Simulation summary

| Compound | Space group | observed | Functional | Result |
|---|---|---|---|---|
| HgMoO4 | C2/c | volume = 13.58 Å³/atom (diffraction) | HSE06 | volume 14.2 Å³ per atom |
| K2HfTeO6 | Fm-3m | - | r2SCAN | lattice constant a 8.008 Å; density 6.212 g/cm³; mean distance to the nearest neighbour 2.123 Å |
| Li4OBr2 | I4/mmm | - | r2SCAN | energy of formation -1.89 eV per atom |
| FeN | I4/mmm | - | SCAN+rVV10 | density of states within about 0.4 eV of the Fermi level 0.769 states/eV per atom; largest spin moment on one atom 3.201 μB |